Computed values

formula & symmetry & system & method & remark & result & expt. \\
\hline
PdCr$_{3}$N & #221 & oxygen replacing nitrogen (O$_\text{N}$), O doping level: 25% & DFT (PBEsol) & not the ground state; doubtful & unit-cell edge length a 3.789 Å; ⟨d⟩ from the doped site to its 6 NNs 1.919 Å; volumetric strain based on volume per atom 0.240 % & - \\
Fr$_{4}$SbAs$_{5}$ & #8 & - & r2SCAN meta-GGA & - & effective mass of electrons 0.49 m_0 & - \\
Zn$_{2}$Ag$_{2}$CaBa & #164 & (11-20) slab, 9.3 Å thin film & HSE06 hybrid DFT & - & calculated energy band gap 0.00 eV & - \\
InPt$_{2}$Np$_{2}$ & #127 & (100) slab, 3.8 Å thin film & r2SCAN+SOC & doubtful: it includes the strain energy of another functional's geometry & surface energy 1.40 J/m^2 & - \\
AgAsO3 & R-3 & neutral Ag-on-As antisite, 30-atom cell, from the pure elements & HSE06 hybrid DFT & doubtful: it includes the strain energy of another functional's geometry & ΔE$_{f}$ 7.44 eV & - \\
RhSb & - & (001) slab, around 10 angstroms thick, outermost antimony swapped out for germanium & HSE06 hybrid DFT & doubtful & DOS within ~0.2 eV of E$_{F}$ 0.351 states/eV per atom & - \\
NiCo$_{2}$Rh & #139 & - & SevenNet-l3i5 (machine-learned potential) & - & elastic modulus C$_{44}$ 127.6 GPa; Poisson's ratio from the Hill-averaged bulk and shear moduli 0.329 & - \\
WMn$_{3}$O$_{6}$ & #148 & tantalum replacing tungsten (Ta$_\text{W}$) (site 1 of 2), 1 out of 4 & r2SCAN meta-GGA & not the ground state & unit-cell edge length a 8.872 Å; unit-cell parameter c 10.34 Å; ⟨d⟩ from the doped site to its 6 NNs 1.995 Å; volumetric strain based on volume per atom -0.885 % & - \\
Mo$_{3}$WS$_{4}$Se$_{4}$ & #25 & neutral selenium monovacancy (V$_\text{Se}$) (next to 2 Mo and 1 W), 24-site supercell, all Δμ = 0 relative to the elemental phases & r2SCAN meta-GGA & doubtful: it includes the strain energy of another functional's geometry & ΔE$_{f}$ 2.96 eV & - \\
GaInB$_{4}$As$_{6}$ & #8 & - & r2SCAN meta-GGA & - & B$_{0}$ 105 GPa & - \\
HfP$_{2}$O$_{6}$F$_{2}$ & #164 & - & rev-vdW-DF2 & - & E$_{form}$ -2.89 eV atom⁻¹ & - \\
CaF2 & Fm-3m & (311) surface, 11.5 Å film & r2SCAN+rVV10 & - & calculated minimum direct band gap 6.478 eV & bulk CaF2 (Fm-3m): smallest direct gap = 12.1 eV (far-UV reflectance) \\